| Compound | Space group | System | Theory | Average volume per atom [Å³ per atom] | measured |
|---|---|---|---|---|---|
| Ti6Ga2P | No. 189 | - | PBEsol | 15.5 | - |
| β-Nb2C | - | - | r²SCAN | 14.0 | - |
| SnCdTe2 | No. 156 | +3% biaxial strain in the (0001) plane | r2SCAN+rVV10 | 37.7 | - |
| ZrCuGaAl | Pmmm | - | HSE12s | 16.3 | - |
| scheelite-type ZrGeO4 | - | at 10 GPa | LDA | 9.7 | ZrGeO4 (I41/a) at ambient pressure: volume 10.41 Å³/atom (diffraction) |
| InAl3P4 | No. 139 | - | r²SCAN | 17.3 | - |
| HfSi2C3 | No. 44 | - | SevenNet-0 (machine-learned potential) | 12.0 | - |
| ScZr3C | No. 221 | - | SOGGA11 | 20.2 | - |
| TiMoS4 | R3m | -1.6% uniaxial strain along [1-100] | r2SCAN+D3(BJ) | 18.2 | - |
| Cu6BSn2 | No. 225 | - | r²SCAN | 13.6 | - |
| VMoS4 | Amm2 | - | r2SCAN+D3(BJ) | 17.5 | - |
| AgAlSe2 | No. 115 | -1.2% biaxial strain in the (001) plane | MACE-MPA-0+D3(BJ) (machine-learned potential) | 23.9 | unstrained AgAlSe2 (I-42d): volume 23.83 Å³/atom (diffraction) |
| LaSAt | No. 12 | - | HSE06+D3(BJ) | 34.4 | - |
| Zr3Cd | No. 221 | - | SCAN+rVV10 | 21.7 | - |
| TaRu5 | No. 123 | - | rMS-RPBEl | 14.3 | - |
| CoCu5 | No. 65 | - | PBEsol | 11.2 | - |
| Ca2CdNi2 | Immm | - | r²SCAN | 20.5 | - |
| B3NP2 | No. 44 | -3% uniaxial strain along [010] | GFN1-xTB (tight binding) | 9.5 | - |
| B4PAs2Sb | R3m | - | HSE06 | 14.1 | - |
| 1T-PtSe2 | No. 164 | - | vdW-DF2 | 25.1 | volume 20.18 Å³/atom (diffraction) |
| BeH2 | No. 122 | -2.4% uniaxial strain along [100] | BEEF-vdW | 8.5 | unstrained BeH2 (Ibam): volume 8.09 Å³/atom (diffraction) |
| TaZr2CN2 | No. 44 | - | HSE06 | 11.7 | - |
| BeCd3S3Se | No. 156 | at 1 GPa | CHGNet 0.3.0 (machine-learned potential) | 23.1 | - |
| CdSiN2 | No. 122 | at 8 GPa | HSE06 | 11.3 | - |